C33, by material and method

D022 TiAl3
- calculated, MACE-MPA-0 (machine-learned potential): 245.6 GPa
- calculated, HSE06: 235 GPa
- calculated, PET-OMat-S (machine-learned potential): 213.7 GPa
- calculated, PBE: 214.8 GPa
- calculated, LDA: 239.4 GPa
- calculated, r2SCAN: 236.4 GPa
- calculated, CHGNet 0.3.0 (machine-learned potential): 139.4 GPa
- calculated, PBEsol: 227.2 GPa
- experiment: 217.5 GPa (tetragonal, single crystal)

low cristobalite (SiO2)
- calculated, r2SCAN: 46.7 GPa
- calculated, PBEsol: 45.21 GPa
- calculated, LDA: 41.71 GPa
- calculated, BKS (force field): 44.36 GPa
- calculated, HSE06: 48.29 GPa
- calculated, AM05: 48.44 GPa
- calculated, MACE-MPA-0 (machine-learned potential): 49.54 GPa
- calculated, PBE: 44.48 GPa
- experiment: 42.4 GPa (single crystal, Brillouin scattering)

Ag2(NH3)4SO4 (P-421c)
- calculated, r2SCAN+rVV10: 58.7 GPa
- calculated, r2SCAN+rVV10 and r2SCAN: 58.7 GPa
- experiment: 42.57 GPa (single crystal, 293 K)

alpha-quartz-type GaAsO4 (P3121)
- calculated, PBEsol: 90.4 GPa
- calculated, revTPSS: 83.1 GPa
- calculated, HSE06: 87.7 GPa
- calculated, PBE0: 87.9 GPa
- calculated, r2SCAN: 98.6 GPa
- calculated, PBE: 84.1 GPa
- calculated, PBE+D3: 95.4 GPa
- calculated, LDA: 102 GPa
- experiment: 103.5 GPa (single crystal, Brillouin spectroscopy)